Calculated properties

Q: What does r2SCAN+D3(BJ)-ATM give for ZrOHI (R-3m, No. 166) (pressure: 4 GPa)?
A: The cell volume per atom is 15.0 Å³ per atom.

Q: What does HSE06+D3(BJ) give for SOCl2 (P21/m) (at 4 GPa)?
A: The cell volume per atom is 19.3 Å³ per atom.

Task: estimate the WC result for AuCdAlTe3 (gold cadmium aluminum telluride) (Cm, No. 8).
Answer: cell volume per atom 31.4 Å³ per atom

Q: What does DFT (LDA) give for CdSnZn2Te4 (I-4) (+0.75% uniaxial strain along [001])?
A: The cell volume per atom is 31.8 Å³ per atom.

Q: What does DFT (r2SCAN) give for Ca4Pd intermetallic (Pm-3m, No. 221)?
A: The cell volume per atom is 36.8 Å³ per atom.

Task: estimate the MS-PBEl result for Ta2NbGe2 (tantalum niobium germanide) (P4/mbm, No. 127).
Answer: cell volume per atom 16.5 Å³ per atom

Q: What does DFT (LDA) give for monoclinic wolframite ScNbO4?
A: The cell volume per atom is 11.1 Å³ per atom.

Q: What does PET-MAD-S 1.6+D3(BJ) (machine-learned potential) give for Ga2TaAsO8 (Cmmm, No. 65) (under biaxial strain of -2.4% in the (010) plane)?
A: The cell volume per atom is 9.8 Å³ per atom.

Task: estimate the PET-MAD-S 1.6+D3(BJ) (machine-learned potential) result for In3Al2AsSb4 (R3m, No. 160) (pressure: 1 GPa).
Answer: cell volume per atom 30.2 Å³ per atom

Task: estimate the MACE-MPA-0 (machine-learned potential) result for Ga2Al2As3Sb (Cmm2) (+2% uniaxial strain along [010]).
Answer: cell volume per atom 25.2 Å³ per atom

Task: estimate the DFT (r2SCAN) result for Al4SiGe3P4 (Cm, No. 8).
Answer: cell volume per atom 21.2 Å³ per atom

Task: estimate the r2SCAN+SOC result for V3P (vanadium phosphide) (Pm-3n, No. 223).
Answer: cell volume per atom 12.2 Å³ per atom

Q: What does HISS give for Nb4Ta3Mo2 (P-3m1)?
A: The cell volume per atom is 17.3 Å³ per atom.

Task: estimate the DFT (r2SCAN) result for MnHgCl2 (manganese mercury chloride) (C2/m, No. 12) (under biaxial strain of +1.6% in the (010) plane).
Answer: cell volume per atom 27.9 Å³ per atom

Task: estimate the GFN1-xTB (tight binding) result for Ga4SiO4 (I-4).
Answer: cell volume per atom 17.4 Å³ per atom

Q: What does DFT (r2SCAN) give for Cu2Ga2SeTe3 (C2) (-2.4% biaxial strain in the (001) plane)?
A: The cell volume per atom is 25.2 Å³ per atom.

Q: What does r2SCAN+D4 give for AgGaSe2O8 (C2/m, No. 12)?
A: The cell volume per atom is 13.0 Å³ per atom.

Task: estimate the vdW-DF3-opt1 result for Hf2S3Se (Pm).
Answer: cell volume per atom 22.6 Å³ per atom

Task: estimate the hybrid DFT (HSE06) result for MnAlSn intermetallic (Pnma, No. 62) (under biaxial strain of +1.6% in the (001) plane).
Answer: cell volume per atom 15.3 Å³ per atom

Task: estimate the r2SCAN+D3(BJ)-ATM result for BiTaS4 (bismuth tantalum sulfide) (I41/a, No. 88).
Answer: cell volume per atom 23.7 Å³ per atom

Task: estimate the PET-OMat-S (machine-learned potential) result for MgY2F8 (magnesium yttrium fluoride) (C2/m, No. 12).
Answer: cell volume per atom 13.4 Å³ per atom

Task: estimate the rVV10 result for ordered LaI0.5Br2.5 (Cm, No. 8).
Answer: cell volume per atom 33.0 Å³ per atom

Task: estimate the DFT-PBEsol result for VAl2F4 (I4/mmm) (remark: doubtful).
Answer: cell volume per atom 17.2 Å³ per atom

Experiment gives unstrained PtAl2 (Fm-3m) a volume of 17.20 Å³/atom (diffraction).
Q: What does OFR2 give for CaF2-type PtAl2 (under uniaxial strain of -1.2% in the [001] direction)?
A: The cell volume per atom is 17.0 Å³ per atom.

Q: What does r2SCAN+D3(BJ)-ATM+SOC give for Rh3Cd2Sb (rhodium cadmium antimonide) (P-3m1, No. 164)?
A: The cell volume per atom is 16.2 Å³ per atom.

Task: estimate the DFT-PBEsol result for ZrTa2Ge2Si4 (C222, No. 21).
Answer: cell volume per atom 15.3 Å³ per atom

Experiment gives LaAlGe (I41md) a volume of 23.23 Å³/atom (diffraction).
Task: estimate the HSE12s result for LaAlGe (I41md).
Answer: cell volume per atom 23.4 Å³ per atom

Task: estimate the r2SCAN+D3(BJ) result for Lu3ScC2Cl4 (Pm, No. 6).
Answer: cell volume per atom 19.5 Å³ per atom

Q: What does PET-OMAD-S (machine-learned potential) give for W4Cu intermetallic (I4/m, No. 87)?
A: The cell volume per atom is 15.1 Å³ per atom.

Task: estimate the hybrid DFT (HSE06) result for Cu2SnTe3 (copper tin telluride) (Imm2, No. 44) (pressure: 1.5 GPa).
Answer: cell volume per atom 28.2 Å³ per atom

Q: What does DFT (LDA) give for CsRbCa2P2 (cesium rubidium calcium phosphide) (P4mm, No. 99)?
A: The cell volume per atom is 31.3 Å³ per atom.

Q: What does PET-OMat-S+D3(BJ) (machine-learned potential) give for vacancy-ordered double perovskite Cs2ZrBr6 (Fm-3m, No. 225)?
A: The cell volume per atom is 35.9 Å³ per atom.